DFT results

TiSnSe4 (C2/m, no. 12), ultrathin sheet, 1 layer
functional: vdW-DF-cx
remark: doubtful: it includes the strain energy of another functional's geometry
enthalpy of formation: -0.62 eV atom⁻¹

TaMo2CuAl7 (Cm, no. 8), neutral Mo monovacancy (V_{Mo}) (next to 9 Al and 3 Cu), 33-atom cell, from the pure elements
functional: PW91
remark: doubtful: it includes the strain energy of another functional's geometry
energy of formation: 0.63 eV

alpha-PbO2-type TiO2, (001) face, 9.8 Å film
functional: rigid-ion Morse (force field)
surface energy: 1.73 J/m^2
experiment: TiO2 (rutile, P42/mnm): mean surface energy 2.2 J/m² (surface enthalpy)

ordered Hf0.5Zr0.5NCl (R3m, no. 160), ultrathin sheet, 2 layers
functional: r2SCAN+rVV10
ionization potential (IP): 6.84 eV

ordered Hf1.5Zr1.5PdSi4 (Pm, no. 6), Al dopant on a Si site (Al_{Si}) (site 3 of 8), 6.25% Al
functional: DFT (r2SCAN)
unit-cell edge length a: 6.735 angstrom
b-axis length: 3.791 angstrom
c-axis lattice parameter: 10.44 angstrom
mean dopant-site bond length (CN = 9): 2.775 angstrom
relative variation of the volume per atom: 0.377 %

ordered MoSe0.25Te1.75 (Pm, no. 6)
functional: rev-vdW-DF2
unit-cell edge length a: 6.068 angstrom
b-axis length: 3.505 angstrom
c-axis lattice parameter: 13.98 angstrom
β (conventional cell): 90.03 degrees

BiVC2 (P6_3mc, no. 186), ultrathin sheet, 1 layer
functional: PBE+D3(BJ)
mean nearest-neighbour distance: 2.027 angstrom
out-of-plane distance between the outermost atoms: 3.448 angstrom
unit-cell edge length a: 3.348 angstrom

GeSiO4 (P21), neutral O vacancy (site 1 of 4), 24-atom cell, from the pure elements
functional: MACE-MPA-0 (machine-learned potential)
energy of formation: 5.66 eV

ordered CuIn0.5Ga0.5O2 (P-3m1, no. 164), neutral O monovacancy (V_{O}) (next to 1 Cu and 3 Ga), 32-atom cell, from the pure elements
functional: PBE+D3(BJ)
remark: doubtful: it includes the strain energy of another functional's geometry
energy of formation: 4.05 eV

PdPb2Sn2 (P2/c, no. 13)
functional: DFT-PBE
remark: doubtful
DOS within ~0.2 eV of E_F: 0.413 states/eV per atom

rocksalt CdSe, (001) face, 17.2 Å film
functional: DFT-PBE
remark: doubtful
DOS within ~0.2 eV of E_F: 0.188 states/eV per atom

NiCu (C2/m, no. 12), (100) face, 12.1 Å film
functional: revPBE
DOS within ~0.2 eV of E_F: 1.111 states/eV per atom
spin polarization P close to the Fermi level: -51.50 %
max. atomic spin moment m_s: 0.341 Bohr magnetons

Be3ZnS2Se2 (R3m, no. 160)
functional: PET-OMat-S (machine-learned potential)
enthalpy of formation: -0.84 eV atom⁻¹

MoSSe (P-3m1, no. 164)
functional: DFT (LDA)
calculated energy band gap: 0.49 eV
experiment: MoSSe (P3m1): band gap 1.96 eV (film, 1 layer, 13 K, scanning tunnelling spectroscopy)

alpha-NaFeO2-type KBiS2, (11-20) face, 6.1 Å film
functional: DFT (r2SCAN)
EA: 3.34 eV

TiSi2-type TiGe2, (001) face, 6.5 Å film
functional: PET-OMat-S (machine-learned potential)
surface energy: 1.35 J/m^2